Simulation summary

| formula | symmetry | system | theory | remark | result | observed |
|---|---|---|---|---|---|---|
| monoclinic TaSbO5 | No. 5 | - | HSE | - | net moment 0.00 μB/atom | - |
| L10 PtHg | - | - | r2SCAN-L | - | density 18.09 g/cm³; states at Fermi level 0.25 per eV per atom | - |
| Zr3NiN | Cmcm | - | r²SCAN | - | density 7.12 g/cm³; energy above competing phases -39 meV/atom; cohesive energy 6.35 eV/atom; states at Fermi level 0.47 per eV per atom | - |
| rhombohedral Pr9In2As8 | No. 166 | - | r2SCAN+rVV10 | - | energy of formation -1.57 eV/atom | - |
| orthorhombic antiperovskite Ba3SiO | - | (100)-oriented surface | r2SCAN+rVV10 | - | ionization energy 1.78 eV | - |
| LiTlZr2S4 | R-3m | (0001) surface | r²SCAN | - | surface energy 0.24 J/m2 | - |
| Ta2Co3Ga | P63/mmc | (21-30) surface | r²SCAN | - | surface energy 2.67 J/m2 | - |
| orthorhombic ThNi3 | No. 71 | - | r2SCAN+rVV10 | - | bulk modulus 145 GPa | - |
| orthorhombic Pd3Pb3Bi4 | No. 71 | spin-unpolarized | r2SCAN+rVV10 | - | states at Fermi level 0.455 per eV per atom | - |
| NdThCN | P4/nmm | - | r²SCAN | - | density 9.18 g/cm³; energy above competing phases 42 meV/atom; states at Fermi level 0.19 per eV per atom | - |
| wurtzite ZnS | - | - | HSE06+D3 | - | theoretical band gap 3.53 eV | band gap = 3.91 eV (2H, 2 K, gap at Gamma) |
| monoclinic BaNb2O6 | No. 12 | - | r2SCANh | - | theoretical band gap 4.83 eV | BaNb2O6 (C2221): band gap = 3.77 eV (powder, diffuse reflectance) |
| tetragonal La2SiC | No. 122 | (101)-oriented surface | r²SCAN | - | surface energy 0.95 J/m2 | - |
| rhombohedral Th2GeTe | No. 166 | - | GGA-PBEsol | - | shear modulus 37 GPa; Young's modulus 98 GPa | - |
| LiI | Fm-3m | - | r2SCAN+rVV10 | - | net moment 0.00 μB/atom | - |
| tetragonal SrNdAlGeO6 | No. 82 | - | r²SCAN | - | energy of formation -3.02 eV/atom | - |
| rhombohedral MnHf3Se7 | No. 148 | - | r2SCAN+rVV10, for its lowest face | - | surface energy 0.13 J/m²; ionisation energy of the face 5.93 eV | - |
| rhombohedral YScSe3 | No. 161 | (11-20)-oriented surface | r²SCAN | - | surface energy 0.70 J/m2 | - |
| cubic TiTc2Si | No. 225 | (221)-oriented surface | r²SCAN | - | surface energy 2.52 J/m2 | - |
| tetragonal FeRhAl2 | No. 139 | (100)-oriented surface | r²SCAN | - | surface energy 2.04 J/m2 | - |
| tetragonal CsCdAs | No. 129 | - | HSE | - | theoretical least direct gap 0.89 eV | - |
| monoclinic Mg2UN3 | No. 12 | - | r²SCAN | - | volume 12.3 Å³/atom | - |
| tetragonal CuAlI4 | No. 82 | temperature: 500, phases: crystal | r²SCAN | - | volume of the crystal at 500 K, by ab initio dynamics 40.64 Å³ per atom | - |
| orthorhombic LaYCu2O2Se2 | No. 51 | (112)-oriented surface, slab: large | the study of adsorption in HSE06 (starting from r2SCAN's structures) | - | adsorption energy of CO by HSE06 -0.47 eV | - |
| orthorhombic Sc3Os2Si3 | No. 63 | - | r²SCAN | - | mean energy of a set of vacancies 2.75 eV | - |
| orthorhombic Li2Si4O9 | No. 37 | - | HSE | - | theoretical band gap 7.29 eV | - |
| monoclinic Bi15CuTi15MoO56 | No. 5 | - | r²SCAN | - | energy of formation -2.37 eV/atom | - |
| Zr8GeSi7 | Pm | - | GGA-PBEsol | - | bulk modulus 150 GPa | - |
| hexagonal HfAl4C4 | No. 186 | - | r²SCAN | - | density 5.28 g/cm³; cohesive energy 6.09 eV/atom | - |
| hexagonal TiRe3N6 | No. 193 | - | r²SCAN | the magnetic order is undecided | largest atomic moment 0.22 μB; magnetisation 0.00 T; size of the spin polarisation at Fermi level 0.00 %; lead of parallel spins over the best other order -1 meV per magnetic atom | - |
| tetragonal Cs4AuI3 | No. 123 | - | HSE | - | theoretical least direct gap 3.37 eV | - |
| rhombohedral Li4CaO3 | No. 166 | - | r²SCAN | - | hole self-trapping energy 0.43 eV; depth of the self-trapped hole's level 1.22 eV | - |